Simulation summary

r2SCAN+rVV10 gives MgC2 (P42/mnm) a theoretical band gap of 2.83 eV. OFR2 predicts that AlCoY2 (P4/mmm) has a theoretical band gap of 0.00 eV. HISS gives a (11-20)-oriented surface of F6PdZn (R-3) (film 10.0 angstroms in thickness) a theoretical band gap of 3.88 eV. r²SCAN predicts that Hf3NiO (Cmcm) has a theoretical band gap of 0.00 eV. HSE predicts that a (100)-oriented surface of BiCoZr3 (P21/m) (film 13.5 angstroms in thickness) has a theoretical band gap of 0.00 eV. HSE predicts that a (110)-oriented surface of Al2BaPdPt (Cmme) (film 8.9 angstroms in thickness) has a theoretical band gap of 0.00 eV. HSE gives Ag2F4Pd (P21/c) a theoretical band gap of 2.83 eV. vdW-DF-cx predicts that a (11-20)-oriented surface of AgBi2Ni (P-3m1) (film 12.9 angstroms in thickness) has a theoretical band gap of 0.00 eV. In experiments on Ga2SeTe2 (defect zincblende, vacancies without long-range order, F-43m), the band gap is 1.27 eV (optical transmission and reflectance). OFR2 predicts that Ga2SeTe2 (Cc) has a theoretical band gap of 1.40 eV. When bulk LaCoO3 (perovskite, R-3c) is measured, the band gap is 0.5 eV (low-spin state, t2g to eg gap). BEEF-vdW predicts that the (001) surface of LaCoO3 (Pnma) (10.8 Å film) has a theoretical band gap of 0.00 eV. r²SCAN predicts that Ir3Rh2 (I4/mmm) has a theoretical band gap of 0.00 eV. HSE gives Cu3PdPt2 (P4/mmm) a theoretical band gap of 0.00 eV. Experimentally, Sc2S3 (Fddd) has a band gap of 2.8 eV. evGW0@r2SCAN gives discandium trisulfide (Sc2S3) (P-3m1) a theoretical band gap of 3.29 eV. HSE predicts that a (110)-oriented surface of AlNiP (F-43m) (film 3.8 angstroms in thickness) has a theoretical band gap of 0.00 eV. HSE predicts that the (100) surface of CoPtNi2 (I-4m2) (9.0 Å film) has a theoretical band gap of 0.00 eV. SG4 predicts that a (001)-oriented surface of InTi8 (I4/mmm) (film 7.8 angstroms in thickness) has a theoretical band gap of 0.00 eV. HSE predicts that a (010) film of Al2Pt3ZnZr3 (film thickness ca. 12 Å, Miller–Bravais indices {10-10} in the underlying hexagonal lattice) has a theoretical band gap of 0.00 eV. HSE predicts that a (110)-oriented surface of AgSr2 (C2/m) (film 12.0 angstroms in thickness) has a theoretical band gap of 0.00 eV. HISS gives the (11-20) surface of AgCu4Al3 (P3m1) (5.5 Å film) a theoretical band gap of 0.00 eV. HSE12 predicts that a sheet of ordered HfS0.5Te1.5 (C2/m) (1-layer) has a theoretical band gap of 0.49 eV. r²SCAN gives ordered Ba0.5Sr0.5RuO3 (Imm2) a theoretical band gap of 0.00 eV. HISS predicts that a (10-10)-oriented surface of Cu2Si (P-62m) (film 4.0 angstroms in thickness) has a theoretical band gap of 0.00 eV. r²SCAN gives a (11-20) film of CuPt2Sc4Zn (approx. thickness: 9 Å, orientation: {110} (parent cubic basis), substitution: Fe for outermost Cu) a theoretical band gap of 0.00 eV. HSE gives a (110)-oriented surface of Ga2Rh3V (P4/mmm) (film 8.0 angstroms in thickness) a theoretical band gap of 0.00 eV. HSE predicts that pyrite-type N2Si has a theoretical band gap of 6.91 eV. TASK predicts that ordered Ba0.5Sr0.5ZrAs2O8 (C2/m) has a theoretical band gap of 5.08 eV. r²SCAN predicts that a (110)-oriented surface of CoHfRhSc (F-43m) (film 11.2 angstroms in thickness) has a theoretical band gap of 0.00 eV. r²SCAN gives SSnTe (Imma) a theoretical band gap of 0.00 eV. HISS predicts that a (110)-oriented surface of Gd2Mg3Ni2 (Cmmm) (film 7.6 angstroms in thickness) has a theoretical band gap of 0.00 eV. HSE gives a (101)-oriented surface of Sb2Sr2Te (I4/mmm) (film 8.3 angstroms in thickness) a theoretical band gap of 0.58 eV. LDA predicts that Br2CdI4InRb (C2) (remark: doubtful: it relaxed to a cell whose proportions differ from the given one's by over 8%) has a theoretical band gap of 1.54 eV. When bulk RuGe0.5Si0.5 (alloy, P213) is measured, the band gap is 0.2 eV (electrical transport). GGA-PBEsol predicts that a (110)-oriented surface of ordered RuGe0.5Si0.5 (Fm-3m) (film 4.2 angstroms in thickness) has a theoretical band gap of 0.00 eV.